First-principles data

At the DFT-PBE level, Cs2MgGeS4 in C2 shows a heat of formation of -1.10 eV per atom.
According to optB86b-vdW, YOCl in R-3m has a ρ of 4.06 g/cm3 and an energy relative to competing phases of -109 meV/atom.
Experimentally, Mn2SiO4 (Pnma) has a volume of 11.62 Å³/atom (diffraction). According to DFT-HSE06, Mn2SiO4 in Fddd has a V/N of 11.3 Å^3/atom.
At the r2SCANh level, MgZnOS in P63mc shows a net magnetization of 0.00 Bohr magnetons per atom.
At the DFT-r2SCAN level, Sr2BN2(N3) in P2/m shows a V/N of 16.5 Å^3/atom.
At the DFT-r2SCAN level, Cs2CdBr2Cl2 in I4/mmm shows a clamped-ion permittivity ε∞ computed with the r2SCAN functional of 2.96.
According to DFT-r2SCAN, CrMnOsGa in F-43m has a largest atomic magnetic moment of 3.38 μB, a spontaneous magnetization of 0.02 T, a modulus of the electron spin polarization P(EF) of 79 % and an energy gain of the FM state over the most stable alternative spin configuration of -370 meV per magnetic atom.
According to DFT-r2SCAN, Pb3Bi in P-6m2 has a net magnetization of 0.00 Bohr magnetons per atom.